Crystal & Symmetry & Case & experiment & Theory & Remark & Result \\
\hline
SrAgAs & P6_3/mmc, #194 & (11-20) slab, film thickness 6.7 Å & - & r²SCAN & - & E_vac − E_VBM 4.06 eV \\
C40 NbGe2 & - & (0001) slab, film thickness 11.4 Å & - & GGA-PBE & - & DOS within ~0.2 eV of EF 0.776 states/eV per atom \\
HfSi2O6 & C2, #5 & - & - & GGA-PBE & - & theoretical band gap 5.20 eV \\
TiGaSb & Fdd2, #43 & (100) slab, film thickness 5.3 Å & - & GGA-PBEsol & - & surface energy σ 0.92 J/m2 \\
GaAl2N3 & P3m1, #156 & neutral aluminum monovacancy (site 2 of 2), biaxially strained by +2% in the (0001) plane ({111} in cubic notation), cell of 24 atoms & GaAl2N3 (alloy, P63mc): band gap 4.87 eV (film, optical transmittance and reflectance) & GGA-PBE & doubtful: the moment doesn't fit the electron count, so bands are partly filled on this k-mesh & theoretical largest gap near EF 1.311 eV; theoretical highest occupied to lowest unoccupied eigenvalue gap 0.000 eV \\
Si2CGe & Cm, #8 & (010) slab, film thickness 5.1 Å & - & DFT-LDA & - & DOS within ~0.2 eV of EF 0.402 states/eV per atom \\
ordered Hf0.75Zr0.25N & Pm-3m, #221 & - & - & SevenNet-l3i5 (machine-learned potential) & - & polycrystalline shear wave velocity 3.160 km s⁻¹; Debye temperature from elastic constants 461.4 K \\
ordered In0.5Al0.5BSb2 & Cm, #8 & (010) slab, film thickness 10.1 Å & - & GGA-PBEsol & - & E_vac − E_VBM 4.54 eV \\
ordered Hf0.5Ti0.5O2 & C2/m, #12 & (100) slab, film thickness 15.0 Å & - & WC & doubtful: it includes the strain energy of another functional's geometry & surface energy σ 1.33 J/m2 \\
ordered BaZr0.5Ti0.5O3 & P4/mmm, #123 & - & - & r2SCAN+D3(BJ)-ATM & - & average volume per atom 13.7 A^3/atom \\
PbSnO2 & P4/nmm, #129 & sheet, 3-layer & - & PBE+D3(BJ) & doubtful & EA 2.51 eV \\
delafossite AgInO2 & R-3m, #166 & (11-20) slab, film thickness 9.8 Å & bulk AgInO2 (3-layer polytype, R-3m): smallest direct gap 3.0 eV (powder, diffuse reflectance) & HSEsol & - & theoretical Eg^dir 1.659 eV \\
orthorhombic TiNiSi & - & (001) slab, film thickness 13.9 Å & - & DFT-LDA & - & DOS within ~0.2 eV of EF 0.699 states/eV per atom \\
Ru2Fe4CoNi5 & I4mm & - & - & GGA-PBEsol & doubtful: the cell and its end members may not have kept one structure & enthalpy of mixing ΔH_mix from the P4/mmm end members RuFe2Ni3 and RuFe2Co3 -7.824 meV atom⁻¹ \\
ordered Cd0.5Hg0.5S & P3m1, #156 & (11-20) slab, film thickness 4.2 Å & - & HSE06@PBE & - & theoretical Eg^dir 2.736 eV \\
hcp Hf & P6_3/mmc, #194 & substitutional zirconium atom, substituted fraction x = 1/36 & - & GGA-PBEsol & - & DOS within ~0.4 eV of EF 0.894 states/eV per atom \\